DFT results

1. Rb2KAg3Sb2 (R-3m, #166), +2% (10-10) biaxial strain, out-of-plane dimension fixed: HSE06 calculated min. direct gap 1.905 eV
2. ScNbO4 (P-4m2, #115): SCAN+rVV10 calculated min. direct gap 2.579 eV [lab value: ScNbO4 (P2/c): optical gap = 4.8 eV (from a fit with excitons, not a Tauc plot, at room temperature, by diffuse reflectance, on a powder)]
3. BaZn2Si2O7 (Cmcm, #63): HSE06 calculated min. direct gap 5.415 eV, median energy of optical transitions 13.42 eV
4. KNiO6I (P312, #149), +2.4% strain applied along the [0001] axis: RS-DDH calculated min. direct gap 3.619 eV, median energy of optical transitions 6.941 eV
5. Mg6SeS2Te3 (P31m): TASK calculated min. direct gap 3.808 eV
6. C4H6N10 (P21/c): HSE06+D3(BJ) calculated min. direct gap 2.369 eV
7. BaAl4O7 (C2/c, #15), +3.6% strain applied along the [001] axis: mBJ calculated min. direct gap 6.171 eV
8. Ba2Cu2STeF2 (P4mm, #99): GGA-PBEsol calculated min. direct gap 1.138 eV